orthorhombic PtGe: theory against experiment

Debye temperature
- calculated, r2SCAN, from the elastic constants: 282 K
- calculated, DFT (PBEsol): 281.5 K
- calculated, r2SCAN meta-GGA: 283 K
- lab: 274 K (orthorhombic MnP-type, ceramic, calorimetric, low-temperature specific heat fit below 6 K)

Formation energy
- calculated, HSE06, corrected for spin-orbit coupling: -0.548 eV/atom
- calculated, r2SCAN meta-GGA: -0.471 eV/atom
- calculated, r2SCAN, corrected for spin-orbit coupling: -0.438 eV/atom
- calculated, PET-MAD (a learned potential that was trained on r2SCAN), at its own relaxed structure and not DFT's: -0.461 eV/atom
- calculated, DFT (PBEsol): -0.507 eV/atom
- calculated, optB88-vdW: -0.436 eV/atom
- calculated, r2SCAN+rVV10, corrected for spin-orbit coupling: -0.442 eV/atom
- calculated, MS2: -0.51 eV/atom
- calculated, RPA, on the r2SCAN structure: -0.45 eV/atom
- calculated, OFR2: -0.471 eV/atom
- calculated, B3LYP: -0.478 eV/atom
- calculated, DFT-LDA: -0.511 eV/atom
- calculated, SevenNet-0 (machine-learned potential): -0.494 eV/atom
- calculated, DFT (PBE): -0.465 eV/atom
- lab: -90.79 kJ/mol, or -0.4705 eV/atom (formation enthalpy, direct synthesis calorimetry)
- lab: -91 kJ/mol, or -0.47 eV per atom (formation enthalpy, by direct synthesis calorimetry)

Band gap
- calculated, DFT (PBE): 0.00 eV
- calculated, r2SCAN meta-GGA: 0.00 eV
- calculated, HSE06 hybrid DFT: 0.00 eV
- calculated, MS0: 0.00 eV
- calculated, AM05: 0.00 eV
- calculated, vdW-DF-cx: 0.00 eV
- calculated, rMS-RPBEl: 0.00 eV
- calculated, LAK: 0.00 eV
- calculated, DFT (PBEsol): 0.00 eV
- calculated, rev-vdW-DF2: 0.00 eV
- calculated, DFT-LDA: 0.00 eV
- calculated, TM: 0.00 eV
- calculated, r2SCAN+D3(BJ)-ATM: 0.00 eV
- calculated, TPSS: 0.00 eV
- lab: 0 eV (B31, a metal, no gap)

Volume
- calculated, PBE0: 16.26 Å³/atom
- calculated, DFT (PBE): 16.87 Å³/atom
- calculated, r2SCAN0: 16 Å³/atom
- calculated, PET-OMATPES (a learned potential that was trained on r2SCAN), at its own relaxed structure and not DFT's: 16.39 Å³/atom
- calculated, BLYP: 18.21 Å³/atom
- calculated, PET-OMAD-S (machine-learned potential): 16.14 Å³/atom
- calculated, PBE+D3: 16.29 Å³/atom
- calculated, optB88-vdW: 16.99 Å³/atom
- calculated, HSE06 hybrid DFT: 16.25 Å³/atom
- calculated, DFT (PBEsol): 16.17 Å³/atom
- calculated, DFT-LDA: 15.81 Å³/atom
- calculated, r2SCAN meta-GGA: 16.42 Å³/atom
- calculated, MACE-MPA-0 (machine-learned potential): 16.78 Å³/atom
- calculated, PET-MAD-S 1.6 (machine-learned potential): 16.44 Å³/atom
- lab: 16.14 Å³/atom (diffraction)
- lab: 16.08 Å³/atom (diffraction)

Superconducting temperature
- calculated, isotropic Eliashberg theory in PBEsol: 0 K
- calculated, anisotropic Eliashberg theory in PBEsol: 0 K
- calculated, r2SCAN meta-GGA: 0 K
- calculated, PBEsol with spin–orbit coupling: 0 K
- calculated, isotropic Eliashberg theory in r2SCAN: 0 K
- calculated, anisotropic Eliashberg theory in r2SCAN: 0.1 K
- lab: 0.4 K